Calculated properties

formula, space group, experimental value, functional, remark, result
FeSbO₃, Cmc2₁, -, r²SCAN+U, -, largest atomic moment 3.79 μB; magnetisation 0.00 T; lead of parallel spins over the best other order -144 meV per magnetic atom
NiMgO₂, R3̄m, -, r²SCAN, -, largest atomic moment 1.64 μB; magnetisation 0.00 T; lead of parallel spins over the best other order -4 meV per magnetic atom
Li3Sn3S8, R-3m, -, r²SCAN+rVV10, -, largest atomic moment 0.12 μB; magnetisation 0.04 T; size of the spin polarisation at Fermi level 86 %; lead of parallel spins over the best other order 5 meV per magnetic atom
VWO4, P2/c, -, r²SCAN+U, -, largest atomic moment 2.13 μB; magnetisation 0.00 T; lead of parallel spins over the best other order -30.9 meV per magnetic atom
SrLaNbVO6, Pc, -, r²SCAN+U, -, largest atomic moment 2.02 μB; magnetisation 0.00 T; lead of parallel spins over the best other order -39 meV per magnetic atom
FeB₄O₇, Cmcm, -, r²SCAN+U, -, largest atomic moment 3.45 μB; magnetisation 0.00 T; lead of parallel spins over the best other order -3 meV per magnetic atom
MoO₂ (molybdenum dioxide), I4/m, -, r²SCAN+U, -, largest atomic moment 1.17 μB; magnetisation 0.53 T; lead of parallel spins over the best other order 34 meV per magnetic atom
TiMg₃O₃N, P4/mmm, -, r²SCAN, -, largest atomic moment 0.30 μB; magnetisation 0.00 T; size of the spin polarisation at Fermi level 0.00 %; lead of parallel spins over the best other order -12 meV per magnetic atom
Sr6Ni5O15, R32, -, r²SCAN+U, the magnetic order is undecided, largest atomic moment 1.68 μB; magnetisation 0.07 T; lead of parallel spins over the best other order -1 meV per magnetic atom
CuTi₂Hf, P4/mmm, -, r²SCAN, -, largest atomic moment 0.81 μB; magnetisation 0.00 T; size of the spin polarisation at Fermi level 0.00 %; lead of parallel spins over the best other order -21 meV per magnetic atom
MoFePbBaO₆, R3m, -, r²SCAN, -, largest atomic moment 3.74 μB; magnetisation 0.36 T; size of the spin polarisation at Fermi level 100 %; lead of parallel spins over the best other order 28 meV per magnetic atom
OsCa₃N₃, Cmcm, -, r²SCAN, -, largest atomic moment 0.28 μB; magnetisation 0.00 T; size of the spin polarisation at Fermi level 0.00 %; lead of parallel spins over the best other order -33 meV per magnetic atom
UMn2, Fd-3m, -, r²SCAN, -, largest atomic moment 3.01 μB; magnetisation 0.69 T; size of the spin polarisation at Fermi level 57 %
Sn₆InZnCo₁₂MnZr₇, Imm2, -, r²SCAN, the magnetic order is undecided, largest atomic moment 3.31 μB; magnetisation 0.00 T; size of the spin polarisation at Fermi level 0.00 %; lead of parallel spins over the best other order -2 meV per magnetic atom
BeCuSe₂, I4̄2d, -, r²SCAN, the magnetic order is undecided, largest atomic moment 0.12 μB; magnetisation 0.05 T; size of the spin polarisation at Fermi level 8 %; lead of parallel spins over the best other order 2 meV per magnetic atom
MnCuLu₂O₆, P2₁/c, -, r²SCAN+U, -, largest atomic moment 2.61 μB; magnetisation 0.00 T; lead of parallel spins over the best other order -4 meV per magnetic atom
V₃Ta₃Ti₂O₁₆, P1, -, r²SCAN, the magnetic order is undecided, largest atomic moment 1.50 μB; magnetisation 0.00 T; lead of parallel spins over the best other order -4 meV per magnetic atom
Ni₃NaK₂H₉, R3̄m, -, r²SCAN, -, largest atomic moment 0.91 μB; magnetisation 0.00 T; lead of parallel spins over the best other order -123 meV per magnetic atom
CoMn₇, Im3̄m, -, r²SCAN, -, largest atomic moment 3.70 μB; magnetisation 0.60 T; size of the spin polarisation at Fermi level 19 %; lead of parallel spins over the best other order -199 meV per magnetic atom
MnCu₂Ge, I4/mmm, MnCu2Ge (tetragonal): saturation moment per atom 0.71 μB (printed as average moment per Mn atom), r²SCAN, -, largest atomic moment 3.74 μB; magnetisation 0.85 T; size of the spin polarisation at Fermi level 26 %; lead of parallel spins over the best other order 35 meV per magnetic atom
Bi₄Sc₄Ca₃, Immm, -, r²SCAN, -, largest atomic moment 0.30 μB; magnetisation 0.00 T; size of the spin polarisation at Fermi level 0.00 %; lead of parallel spins over the best other order -9 meV per magnetic atom
Cr2SnO6, P42/mnm, -, r²SCAN+U, -, largest atomic moment 1.86 μB; magnetisation 0.50 T; size of the spin polarisation at Fermi level 100 %; lead of parallel spins over the best other order 32 meV per magnetic atom
CrB-type YCo, Cmcm, "YCo (amorphous): saturation moment per atom 0.3 μB (film, 4.2 K)", r²SCAN, -, largest atomic moment 1.48 μB; magnetisation 0.00 T; size of the spin polarisation at Fermi level 0.00 %; lead of parallel spins over the best other order -65 meV per magnetic atom
InGeF₆, R3̄, -, r²SCAN+rVV10, -, largest atomic moment 0.18 μB; magnetisation 0.00 T; size of the spin polarisation at Fermi level 0.00 %; lead of parallel spins over the best other order -23 meV per magnetic atom
Hf2Ti2Nb7Co, P4/mmm, -, r²SCAN, the magnetic order is undecided, largest atomic moment 1.39 μB; magnetisation 0.00 T; size of the spin polarisation at Fermi level 0.00 %; lead of parallel spins over the best other order -0.4 meV per magnetic atom
hübnerite (manganese tungstate), -, "ordered moment 4.6 μB (for Mn, at a low temperature, by neutron powder diffraction, on a polycrystal)", r²SCAN+U, -, largest atomic moment 4.18 μB; magnetisation 0.00 T; lead of parallel spins over the best other order -6 meV per magnetic atom
Pd₃CuO₄, Cmmm, -, r²SCAN+rVV10, -, largest atomic moment 0.53 μB; magnetisation 0.00 T; lead of parallel spins over the best other order -10 meV per magnetic atom
Pr₅BaP₄, R3̄m, -, r²SCAN+rVV10, 4f moments left out, largest atomic moment 0.21 μB; magnetisation 0.00 T; size of the spin polarisation at Fermi level 0.00 %; lead of parallel spins over the best other order -10 meV per magnetic atom
Bi2FeCrO6, P21, -, r²SCAN+U, -, largest atomic moment 3.92 μB; magnetisation 0.00 T; lead of parallel spins over the best other order -57 meV per magnetic atom
CrFeF₆, R3̄, -, r²SCAN+U, -, largest atomic moment 4.10 μB; magnetisation 0.24 T; lead of parallel spins over the best other order -34 meV per magnetic atom
Ni₇O₁₀Se, R3̄m, -, r²SCAN+U, -, largest atomic moment 1.66 μB; magnetisation 0.00 T; lead of parallel spins over the best other order -90 meV per magnetic atom
BaN₂ (barium pernitride), C2/c, -, r²SCAN, -, largest atomic moment 0.22 μB; magnetisation 0.00 T; size of the spin polarisation at Fermi level 0.00 %; lead of parallel spins over the best other order -28 meV per magnetic atom